Calculated properties

Crystal  Symmetry  experimental value  Theory  Result
trigonal barium borophosphate  No. 154  -  HSE06 hybrid DFT  calculated least direct gap 7.60 eV
monoclinic Ga3SiCN3  No. 6  -  HSE06+D3  calculated least direct gap 4.03 eV; density 5.61 g/cm³; energy above competing phases 40 meV/atom
trigonal SrRu2O6  No. 162  band gap = 0.4 eV (single crystal, 10 K, Ru L3 RIXS)  HSE06 hybrid DFT  calculated least direct gap 2.48 eV; calculated band gap with spin-orbit coupling 2.32 eV
rhombohedral strontium nitride hydride  No. 166  -  r2SCANh  calculated least direct gap 2.72 eV; calculated band gap with spin-orbit coupling 2.72 eV; density 4.00 g/cm³; energy above competing phases -33 meV/atom